First-principles data

Calculations on NaCuGa2O4 (P-6m2) with DFT (PBEsol) (remark: without LO-TO splitting) yield a highest Γ-point phonon frequency of 719 cm-1. Calculations on orthorhombic AgAl$_{7}$ (No. 65) with DFT (PBEsol) (remark: without LO-TO splitting) yield a highest Γ-point phonon frequency of 327 cm-1. With r2SCAN meta-GGA, we obtain for rhombohedral PbSnS$_{2}$ (No. 166) (remark: without LO-TO splitting) a highest Γ-point phonon frequency of 236 cm-1. Experimentally, LiO (P63/mmc) has a highest zone-centre phonon of 790 cm⁻¹ (powder, Raman). Calculations on hexagonal lithium peroxide with DFT (PBEsol) (remark: without LO-TO splitting) yield a highest Γ-point phonon frequency of 825 cm-1. Calculations on cubic MgPtPdSi (No. 216) with HSEsol (remark: without LO-TO splitting) yield a highest Γ-point phonon frequency of 320 cm-1. Calculations on orthorhombic Y$_{4}$Se$_{3}$SCl$_{4}$ (No. 42) (+2.25% shear strain between [100] and [001]) with r²SCAN+D3(BJ) (remark: without LO-TO splitting) yield a highest Γ-point phonon frequency of 281 cm-1. With DFT (PBEsol), we obtain for monoclinic molybdenum diarsenide (MoAs$_{2}$) (No. 12) (remark: without LO-TO splitting) a highest Γ-point phonon frequency of 307 cm-1. Calculations on tetragonal Ca$_{3}$AlN$_{3}$ (No. 123) with DFT (PBEsol) (remark: without LO-TO splitting) yield a highest Γ-point phonon frequency of 950 cm-1. With DFT (PBEsol), we obtain for hexagonal LaIrZn (No. 187) (+0.8% uniaxial strain along [1-100]) (remark: without LO-TO splitting) a highest Γ-point phonon frequency of 224 cm-1. In experiments on Ga3P2Sb (alloy, F-43m), the highest zone-centre phonon is 335 cm⁻¹ (film, Raman scattering). With r2SCAN meta-GGA, we obtain for tetragonal Ga$_{3}$P$_{2}$Sb (No. 115) (remark: without LO-TO splitting) a highest Γ-point phonon frequency of 363 cm-1. With DFT (PBEsol), we obtain for NaAlAsH (P63mc) (remark: without LO-TO splitting) a highest Γ-point phonon frequency of 1604 cm-1. With MACE-MPA-0 (machine-learned potential), we obtain for trigonal Li$_{5}$Zn$_{4}$ (No. 164) (remark: without LO-TO splitting) a highest Γ-point phonon frequency of 372 cm-1.